DFT results

BEEF-vdW gives InAlZn2 in P4/mmm, no. 123 (keeping the InAlSn2 lattice) a density of states within about 0.2 eV of the Fermi level of 0.480 states/eV per atom and a mean Fermi velocity of 9.588 10⁵ m/s.

r2SCAN meta-GGA predicts that Cu2GeSe3 (copper germanium selenide) in Imm2, no. 44 (keeping the Cu2GeS3 lattice) has a density of states within about 0.2 eV of the Fermi level of 0.066 states/eV per atom.

AM05 predicts that Cs2TeN2 in R-3m has an energy of formation of -0.77 eV/atom.

In the lab, As2CuO4 (tetragonal trippkeite (schafarzikite type), P42/mbc) shows a saturation moment per atom of 0.15 μB (1.85 K, SQUID magnetization). DFT-LDA gives As2CuO4 in P4/ncc, no. 130 (remark: not the ground state) a net moment of 0.10 μB/atom.

HSE06 hybrid DFT predicts that Au3B2 in R-3c, no. 167 (remark: doubtful: it includes the strain energy of another functional's geometry) has an energy of formation of 0.60 eV/atom.

r2SCAN+D3(BJ) predicts that GeSi2C2Sn in P3m1 (+3.6% shear strain between [1-100] and [11-20]) has a density of states within about 0.2 eV of the Fermi level of 0.123 states/eV per atom, an energy relative to the unstrained cell of 5.006 meV/atom and a shear stress of 2.680 GPa.

LAK gives ZrInSi2 in P4/mmm (on the lattice of ZrInAl2) a density of states within about 0.2 eV of the Fermi level of 0.480 states/eV per atom.

In the lab, MgTe (P63mc) at ambient pressure shows a volume of 33.00 Å³/atom (diffraction). PET-OMat-S (machine-learned potential) predicts that MgTe in Fm-3m (at 2 GPa) has a volume of 25.7 Å³/atom.

PET-OMAD-S (machine-learned potential) predicts that NbWRuC3 in Cm, no. 8 has a shear modulus (Hill average) of 182.2 GPa, a Young's modulus (Hill average) of 459.9 GPa, a Poisson's ratio (Hill average) of 0.262, a longitudinal speed of sound in a polycrystal of 7.148 km/s, a transverse speed of sound in a polycrystal of 4.057 km/s and an elastic Debye temperature of 616.2 K.

rVV10 predicts that NiTe (nickel monotelluride) in R-3m, no. 166 (+2% strain applied along the [1-100] axis) (remark: without LO-TO splitting) has a top optical phonon of 228 cm-1.

r2SCAN meta-GGA predicts that Ta4GaAlC2 in P-6m2, no. 187 has a phonon-limited resistivity at 300 K of 16.0 μΩ cm.

N12 gives SnSiO4 in Cmmm, no. 65 a volume of 9.7 Å³/atom.

PBEsol+DMFT gives SnMoS4 in Cm, no. 8 ((100) plane strained biaxially by +1.5%) a largest lasting moment of a d shell in the paramagnet of 0.143 μB, a largest instantaneous moment of a d shell of 1.777 μB and a mass enhancement of the quasiparticles of 1.093.

DFT (PBEsol) predicts that Na2HfI6 in R-3, no. 148 (remark: doubtful: it includes the strain energy of another functional's geometry) has an energy of formation of -1.28 eV/atom.

r2SCAN meta-GGA predicts that Sc2SeP in R3m, no. 160 has a density of 4.190 g/cm³, a mean distance to the nearest neighbour of 2.647 Å, a lattice constant a of 3.741 Å, a lattice constant c of 19.61 Å and a mean distance from the P site to its 6 nearest neighbours of 2.602 Å.

r2SCAN meta-GGA predicts that NbIrCo in P6_3/mmc, no. 194 (under an applied pressure of 4 GPa) has a lowest optical phonon at the zone centre (negative if imaginary) of 115.2 cm⁻¹.

r2SCAN+rVV10 gives Zr4AlSiN2 in P-6m2, no. 187 a density of states within about 0.2 eV of the Fermi level of 0.374 states/eV per atom.

r2SCAN meta-GGA gives VTi3C4 in Cmmm, no. 65 a density of 5.145 g/cm³, a mean distance to the nearest neighbour of 2.124 Å, a lattice constant a of 6.056 Å, a lattice constant b of 8.548 Å, a lattice constant c of 3.025 Å and a mean distance from the V site to its 6 nearest neighbours of 2.111 Å.

In experiments on CoSb3 (Im-3) at ambient pressure, the volume is 23.69 Å³/atom (diffraction). HSE06 hybrid DFT gives CoSb3 (cobalt triantimonide) in Im-3, no. 204 (under an applied pressure of 1 GPa) a volume of 22.5 Å³/atom.

r2SCAN meta-GGA gives MgSnSe2 in P-3m1, no. 164 (remark: without LO-TO splitting) a top optical phonon of 255 cm-1.

optB86b-vdW gives In2BiTe in R-3m, no. 166 a computed band gap of 0.00 eV.

PET-MAD-S 1.6 (machine-learned potential) predicts that Y2CuPd in Fm-3m, no. 225 (remark: without LO-TO splitting) has a top optical phonon of 168 cm-1.

mBJ predicts that Cs2KCo3Se6 in C2/m has a hole mass (harmonic mean over directions) of 0.635 m_e.

DFT (PBEsol) gives Na2AlGaS4 in I-42m a shear modulus (Hill average) of 18.86 GPa, a Young's modulus (Hill average) of 48.28 GPa, an elastic constant C11 of 49.51 GPa, an elastic constant C12 of 31.74 GPa and an elastic constant C13 of 11.08 GPa.